Calculated properties

Formula & Space group & Case & experiment & Theory & Remark & Result \\
\hline
Hf2CSn MAX phase & P63/mmc & neutral Hf vacancy, 32-atom cell & - & DFT-PBE & doubtful & density of states within about 0.4 eV of the Fermi level 0.314 states/eV per atom \\
orthorhombic PtCu4 & Immm & neutral V_Pt, 35-site supercell & - & DFT-PBEsol & - & density of states within about 0.4 eV of the Fermi level 0.368 states/eV per atom \\
tetragonal HfTi2N3 & I4/mmm & O_N (next to 4 Hf and 2 Ti), 1 in every 15 substituted & - & DFT-PBE & - & density of states within about 0.4 eV of the Fermi level 0.389 states/eV per atom \\
monoclinic Zr2TiPdSi4 & Pm & Ga_Si (site 2 of 4), 25% Ga-doped & - & revPBE & - & density of states within about 0.4 eV of the Fermi level 0.566 states/eV per atom \\
hexagonal Si5C & P-6m2 & Sn_Si (site 3 of 5), 1 in every 30 substituted & - & DFT-PBEsol & - & density of states within about 0.4 eV of the Fermi level 0.180 states/eV per atom \\
WMo3N4 & P-3m1 & V substituting for W, 1 in 4 & - & DFT-r2SCAN & - & density of states within about 0.4 eV of the Fermi level 0.401 states/eV per atom \\
monoclinic Cd6S4TeSe & Cm & - & - & LAK & - & density of states within about 0.4 eV of the Fermi level 0.052 states/eV per atom \\
Ta3Nb5N8 & Pm & Bi substituting for Nb (site 1 of 5), 1 in 10 & - & DFT-PBE & - & density of states within about 0.4 eV of the Fermi level 0.232 states/eV per atom \\
orthorhombic Ta3Nb3Sn2 & Pmm2 & - & - & DFT (LDA) & doubtful & density of states within about 0.4 eV of the Fermi level 0.973 states/eV per atom \\
hexagonal HfZr5N6 & P-6m2 & C_N (site 1 of 3), 16.7% C-doped & - & DFT-r2SCAN & - & density of states within about 0.4 eV of the Fermi level 0.246 states/eV per atom \\
face-centered cubic Co & - & - & Co (cubic close-packed (fcc), nanocrystalline, Fm-3m): ordered moment = 1.8 μB (film, 21.6 nm, for Co, 300 K, SQUID magnetometry) & WC & - & density of states within about 0.4 eV of the Fermi level 1.162 states/eV per atom; spin polarisation near the Fermi level -65.27 %; largest spin moment on one atom 1.688 μB \\
hexagonal TaMoN2 & P63/mmc & - & - & DFT-PBE & - & density of states within about 0.4 eV of the Fermi level 0.287 states/eV per atom \\
trigonal SnSi5C4Ge2 & P3m1 & Bi_Si (site 4 of 5), 1 in every 15 substituted & - & DFT-PBEsol & - & density of states within about 0.4 eV of the Fermi level 0.154 states/eV per atom \\
fcc Ag & - & Pt_Ag, 1 in every 27 substituted & - & DFT-PBE & doubtful & density of states within about 0.4 eV of the Fermi level 0.227 states/eV per atom \\
rhombohedral NbW4 & R-3m & - & - & DFT (LDA) & - & density of states within about 0.4 eV of the Fermi level 0.427 states/eV per atom \\
Nb2SC MAX phase & - & neutral V_Nb, 32-site supercell & - & DFT-PBE & - & density of states within about 0.4 eV of the Fermi level 0.382 states/eV per atom \\
cubic YB6 & Pm-3m & neutral V_B, 28-site supercell & - & DFT-r2SCAN & - & density of states within about 0.4 eV of the Fermi level 0.136 states/eV per atom \\
A15 Cr3Si & - & - & - & DFT-PBEsol & - & density of states within about 0.4 eV of the Fermi level 0.674 states/eV per atom \\
orthorhombic VMoB4 & Pmmm & - & - & DFT-PBE & - & density of states within about 0.4 eV of the Fermi level 0.448 states/eV per atom \\
cubic CoP3 & Im-3 & Pt_Co, 1 in every 8 substituted & - & revPBE & doubtful & density of states within about 0.4 eV of the Fermi level 0.167 states/eV per atom \\
GeSi4C4Sn & P3m1 & - & - & DFT (LDA) & - & density of states within about 0.4 eV of the Fermi level 0.140 states/eV per atom \\
Zr2CN & P-3m1 & P substituting for C (site 2 of 2), 1 in 9 & - & DFT (LDA) & - & density of states within about 0.4 eV of the Fermi level 0.264 states/eV per atom \\
Hf5Ga3 & P63/mcm & Nb substituting for Hf (15-fold site), 5% Nb & - & DFT (LDA) & - & density of states within about 0.4 eV of the Fermi level 0.720 states/eV per atom \\
hexagonal WMoRu6 & P-6m2 & Ag_Ru (site 1 of 2), 16.7% Ag-doped & - & DFT-r2SCAN & - & density of states within about 0.4 eV of the Fermi level 0.737 states/eV per atom \\